Calculated properties

DFT (r2SCAN) gives Al$_3$La$_6$S$_{14}$ (P3) a calculated band gap of 0.00 eV. DFT (r2SCAN) gives KY3F10 (Fm-3m) a calculated band gap of 7.64 eV. DFT (r2SCAN) gives C$_2$SbZr$_3$ (P6$_3$/mmc) a calculated band gap of 0.00 eV. DFT (r2SCAN) gives MgO$_3$Zr (R$\bar{3}$) a calculated band gap of 5.10 eV. Experiment gives BaOSZn (Cmcm) a band gap of 3.9 eV (powder, diffuse reflectance). hybrid DFT (HSE06) gives BaOSZn (Cmcm) a calculated band gap of 3.41 eV. DFT (r2SCAN) predicts that GeTeZr$_2$ (P6$_3$/mmc) has a calculated band gap of 0.00 eV. hybrid DFT (HSE06) predicts that Mg$_3$O$_6$W (P2$_1$/c) has a calculated band gap of 4.66 eV. r2SCAN+rVV10 gives Sr2Cu3O5 (Cmmm) a calculated band gap of 0.60 eV. hybrid DFT (HSE06) gives As$_2$Ga$_2$O$_7$Sr (Pnma) a calculated band gap of 4.44 eV. In experiments on CuLaOSe (P4/nmm), the band gap is 2.8 eV (ZrCuSiAs type). an optimally tuned hybrid with spin-orbit coupling gives CuLaOSe (P4/nmm) a calculated band gap of 2.99 eV. DFT (r2SCAN) gives C$_3$V$_4$ (Cmmm) a calculated band gap of 0.00 eV. hybrid DFT (HSE06) gives La$_2$O$_5$Zr (Pnma) a calculated band gap of 5.55 eV.